MgIn₂SnTe₄ (#121) | r2SCAN+rVV10 | enthalpy of formation -0.40 eV per atom
Sc₃RhO₆ (#148) | r2SCAN+rVV10 | enthalpy of formation -3.17 eV per atom
TiMnH (111) (#51) | r²SCAN | specific surface energy 2.03 J/m²
Fe₅O₇ (#8) | r2SCAN+U | maximum local magnetic moment 3.92 μB | μ_0M_s 0.40 T | ferromagnetic stabilization energy relative to the lowest competing magnetic order -116 meV per magnetic atom
CaBe₃O₄ (101̄2) (#190) | r²SCAN (remark: perhaps lowered by a distortion) | specific surface energy 1.04 J/m²
VMoF₈ (#4) | r2SCAN+U+rVV10 | volume 13.8 Å³/atom
MgSc₂ON₂ (101) (#11) | r²SCAN | valence band maximum below the vacuum level 4.01 eV
wurtzite-derived Zn₂PN₃ | AFQMC on cohesion (with the RPA's size correction) | E_coh (AFQMC) 4.02 eV per atom | correlation fraction of the cohesive energy (E_coh^corr/E_coh) 51 %
Cu₅ScO₄ (#13) | r²SCAN | volume 12.4 Å³/atom
CH (P-3m1) | HSE06 | calculated direct band gap 4.50 eV
RbCuPdF₅ (#74) | r2SCAN+U | enthalpy of formation -2.04 eV per atom
Al(AsF₆)F₂ (#12) | r²SCAN | volume 13.4 Å³/atom
IrTaO5 (P2/c) | r2SCAN+rVV10 | volume 11.1 Å³/atom
NiSiSb (#14) | r²SCAN | ρ_calc 6.76 g/cc | decomposition energy ΔEd (compound minus competing phases) 181 meV/atom | cohesive energy (E_coh) 4.09 eV per atom | density of states at the Fermi energy 0.11 per eV per atom
AuIn₂Bi (#164) | r2SCAN+rVV10 | shear modulus μ 10 GPa | E 29 GPa
Ag₃AlP₂ (#72) | r2SCAN+rVV10 | enthalpy of formation -0.09 eV per atom
Ba₂RhO₅ (101) (#62) | r²SCAN | specific surface energy 0.53 J/m²
Ni₂Mo₆N₉ (#193) | r²SCAN | volume 10.0 Å³/atom
SrAu₅Al₂As (#160) | r²SCAN | volume 20.6 Å³/atom
MnCo₂B (#71) | r²SCAN | ρ_calc 7.76 g/cc | decomposition energy ΔEd (compound minus competing phases) 282 meV/atom | cohesive energy (E_coh) 4.72 eV per atom | density of states at the Fermi energy 0.53 per eV per atom
VSI (#12) | r2SCAN+rVV10 | decomposition energy ΔEd (compound minus competing phases) 27 meV/atom
Ca₅NiPd₂N₂ (#123), double counting: fixed, bands: pbesol, kelvin: 600 | PBEsol+DMFT at 600 K with a fixed double counting | proportion of states on the magnetic ions at the poorer edge of the DMFT band gap, defined as 0 if the gap is absent or set by a broad band 0.00 %
corundum-type Ti₂O₃ (#167) | HSE06 | calculated Eg 0.41 eV [expt.: band gap = 0.1 eV (α, approximate value)]
BiVO₄ (#152) | r²SCAN | volume 16.2 Å³/atom [expt.: BiVO4 (Pbcn): volume = 13.46 Å³/atom (diffraction)]